Calculated properties

InAl₄N₂As₃ (R3m) / r²SCAN / volumetric mass density 4.286 g/cm3 / average distance from each atom to its closest neighbor 2.206 Å / unit cell dimension a 3.689 Å / unit cell dimension c 46.89 Å / average distance from the Al site to the atoms in its nearest-neighbour shell 2.292 Å
Nb8Pb (I4/mmm) / PET-OMAD-S (machine-learned potential) (remark: without LO-TO splitting) / top zone-centre optical mode 205 cm^-1
Cs₂VCl₅Br (I4mm) / vdW-DF2 / calculated E_gap 0.00 eV
Mn₄Fe (I4/m) / r²SCAN-L / N(E) within ~0.2 eV of EF 1.257 states/eV per atom / DOS spin polarization near EF 54.48 % / max. atomic spin moment ms 2.068 μB
C₁₀H₄Cl₂N₄Te₄ (P2₁/c) / DFT-LDA / directionally averaged hole effective mass (harmonic mean) 1.863 m_0
MnHg₃S₂Te₂ (R3̄m) / PBEsol+DMFT / calculated E_gap 0.00 eV
Mn2GeSe4 (I-42m) / HLE16 / max. atomic spin moment ms 4.443 μB
ordered Zr₀.₅Ti₀.₅O₂ (P4̄2₁m), +1% uniaxial strain along [001] / r²SCAN+rVV10 / directionally averaged hole effective mass (harmonic mean) 2.110 m_0 / strain energy Es 1.330 meV atom⁻¹ / uniaxial stress σ (positive in tension) 3.802 GPa
CaO (Pm3̄m) / rSCAN / electron effective mass 0.62 m_0; vs measured: CaO (phase not stated): electron mass = 0.5 m_e (700 K, Hall mobility)
Ni4Si (P4/nmm) / GGA-PBEsol / average volume per atom 11.4 A^3/atom
C₄H₁₀N₄S₂ (P1̄), at 4 GPa / rVV10 (remark: doubtful) / electron effective mass 2.25 m_0
Fe7Co9 (I4/mmm) / GGA-PBEsol (remark: doubtful) / N(E) within ~0.4 eV of EF 1.532 states/eV per atom / DOS spin polarization near EF 10.23 % / max. atomic spin moment ms 2.113 μB
V4CrMn (P4/mmm) / TASK / N(E) within ~0.2 eV of EF 0.783 states/eV per atom
YSi₂ (C2/m) / r²SCAN / N(E) within ~0.2 eV of EF 0.208 states/eV per atom / VRH shear modulus G 59.98 GPa / polycrystalline Young's modulus (Hill) 148.2 GPa / energy difference ΔE with respect to the I41/amd phase -22.25 meV atom⁻¹ / νH 0.235 / aggregate compressional wave velocity VP 6.538 km/s
HfCuPb (Pnma), -2% biaxial strain in the (100) plane / GGA-PBEsol / N(E) within ~0.4 eV of EF 0.539 states/eV per atom / strain energy Es 7.756 meV atom⁻¹ / average in-plane stress (tensile positive) -3.386 GPa
FeCoNi2B4 (Pm) / r²SCAN / N(E) within ~0.2 eV of EF 0.396 states/eV per atom
Li7Cu (Cmmm), +4.5% shear strain between [010] and [100] / HSE (remark: doubtful: it relaxed to a cell whose proportions differ from the given one's by over 8%) / N(E) within ~0.2 eV of EF 0.361 states/eV per atom / strain energy Es 1.664 meV atom⁻¹ / shear stress τ 0.569 GPa
CuInTe₂ (Pmn2₁), -1.5% biaxial strain in the (001) plane / r²SCAN / unit cell dimension a 4.359 Å / lattice parameter b 8.738 Å / unit cell dimension c 6.321 Å / volumetric mass density 5.980 g/cm3 / average distance from each atom to its closest neighbor 2.622 Å / shortest Cu–neighbor distance in the first coordination shell 2.564 Å; vs measured: unstrained CuInTe2 (chalcopyrite, I-42d): density = 6.1 g/cm³
Cu2HgSnS4 (C2) / r²SCAN / ΔE relative to the I4̄2m configuration 3.790 meV atom⁻¹
ZnO₂ (Pa3̄), +3% uniaxial strain along [110], other dimensions held / r²SCAN / median ħω of optical transitions 9.798 eV / strain energy Es 6.402 meV atom⁻¹ / uniaxial stress σ (positive in tension) 7.072 GPa
Cu₃AuZn (C2/c) / GGA-PBEsol / average volume per atom 12.9 A^3/atom
HfZrB (P2/m) / MACE-MPA-0 (machine-learned potential) / average volume per atom 16.6 A^3/atom
FeCoPdNi (P2/m) / WC / net magnetization 1.38 Bohr magnetons per atom; vs measured: Fe0.25Co0.25Ni0.25Pd0.25 (alloy, Fm-3m): saturation moment per atom = 1.458 μB (50 K, isothermal magnetization curve)
C3H5N3O8 (Cmc21), -1.5% biaxial strain in the (001) plane, other dimensions held / r²SCAN+rVV10 (remark: doubtful) / directionally averaged hole effective mass (harmonic mean) 5.071 m_0